Calculated properties

orthorhombic perovskite BaTiO3, ε_biax = -1.2% in the (100) plane by rigid-ion Morse (force field) (remark: doubtful; without LO-TO splitting) => top zone-centre optical mode 658 cm⁻¹ [experimental value: unstrained BaTiO3 (Amm2): highest zone-centre phonon 532 cm⁻¹ (Raman scattering)]
HfMoO5 (No. 12), uniaxial [100] strain of -2.4%, laterally clamped by GGA-PBEsol (remark: without LO-TO splitting) => top zone-centre optical mode 971 cm⁻¹
Li5ScN2Te (No. 123) by PET-OMat-S (machine-learned potential) (remark: without LO-TO splitting) => top zone-centre optical mode 671 cm⁻¹
ScTaGa2 (No. 25) by PET-OMAD-S (machine-learned potential) (remark: without LO-TO splitting) => top zone-centre optical mode 265 cm⁻¹
GeTiO3 (No. 38) by GGA-PBE (remark: without LO-TO splitting) => top zone-centre optical mode 671 cm⁻¹
cubic ZrN, uniaxial [110] strain of -2.4%, laterally clamped by GGA-PBEsol (remark: without LO-TO splitting) => top zone-centre optical mode 536 cm⁻¹
ordered NbS0.5Se1.5 (No. 156) by GFN1-xTB (tight binding) (remark: without LO-TO splitting) => top zone-centre optical mode 318 cm⁻¹
cubic perovskite BaMoO3 (Pm-3m), at 10 GPa by GGA-PBE (remark: without LO-TO splitting) => top zone-centre optical mode 589 cm⁻¹